First-principles data

According to WC, Co2GaAl [P4/mmm] ([110] axis strained by +3%, remaining dimensions unchanged) has a density of states within about 0.2 eV of the Fermi level of 0.542 states/eV per atom and a mean Fermi velocity of 2.488 10⁵ m/s. At the PBE level, Hg4GeS6 [Cc] shows a shortest distance from Ge to its first shell of neighbours of 2.213 Å and a longest distance from Ge to its first shell of neighbours of 2.251 Å. According to PBE+D3(BJ), Al2SeS [P-6m2] (-0.8% biaxial strain in the (0001) plane) has a lattice constant a of 3.610 Å, a lattice constant c of 16.03 Å, a density of 3.029 g/cm³, a mean distance to the nearest neighbour of 2.376 Å, a shortest distance from Al to its first shell of neighbours of 2.331 Å and a longest distance from Al to its first shell of neighbours of 2.572 Å. Experimentally, SrCuSb (P63/mmc) has a = 4.527, c = 8.749 Å (295 K, powder XRD). At the r2SCAN level, SrCuSb [P63/mmc] shows a lattice constant a of 4.514 Å, a lattice constant c of 8.896 Å, a density of 5.774 g/cm³, a mean distance to the nearest neighbour of 2.879 Å, a shortest distance from Sb to its first shell of neighbours of 2.606 Å and a longest distance from Sb to its first shell of neighbours of 2.606 Å. At the HSE06 level, DyAlO3 (dysprosium aluminate) [R-3c] shows a net magnetic moment of 1.00 μB per atom. According to PET-MAD-S 1.6+D3(BJ) (machine-learned potential), In2PSb [R3m] has an elastic constant C44 of 21.06 GPa, a Poisson's ratio (Hill average) of 0.308, a Vickers hardness (empirical estimate) of 3.585 GPa, a longitudinal speed of sound in a polycrystal of 3.993 km/s, a transverse speed of sound in a polycrystal of 2.105 km/s and an elastic Debye temperature of 226.4 K. At the GLLB-SC level, NaMgAs [P4/nmm] (+1.2% biaxial strain in the (001) plane) shows a calculated band gap of 2.58 eV. At the PBE level, HfZr2SnS8 [I-4] shows a mean electron effective mass of 0.53 electron masses. According to PBEsol, Mg4SnSiO8 [F-43m] (biaxially strained by -2.4% in the (001) plane) has an energy relative to the unstrained cell of 10.37 meV/atom and a mean in-plane stress, positive in tension of -6.668 GPa. At the PBEsol level, In3NPAs [P3m1] shows a volume of 22.8 Å³ per atom. According to PET-OMat-S (machine-learned potential), Au2Pb [Fd-3m] (+2% (001) biaxial strain, out-of-plane dimension fixed) (remark: without LO-TO splitting) has a highest zone-center phonon frequency of 149 cm⁻¹. At the PBEsol level, LiCaGaAs2 [P3m1] (biaxially strained by -2.4% in the (0001) plane) (remark: without LO-TO splitting) shows a highest zone-center phonon frequency of 409 cm⁻¹. According to PBE, GdPtHgMg [F-43m] (at 4.5 GPa) has a density of states within about 0.2 eV of the Fermi level of 0.588 states/eV per atom, a spin polarisation near the Fermi level of -4.06 % and a largest spin moment on one atom of 6.963 μB. At the PBE level, Cd3SSe2 [P3m1] shows a lowest optical phonon at the zone centre (negative if imaginary) of 28.93 cm⁻¹. According to PW91, PtCu [Pm-3m] has a volume of 13.8 Å³ per atom. According to PBEsol, Sc2TaVO8 [I-4] (+3% (001) biaxial strain, out-of-plane dimension fixed) (remark: doubtful) has a hole mass (harmonic mean over directions) of 2.095 m_e.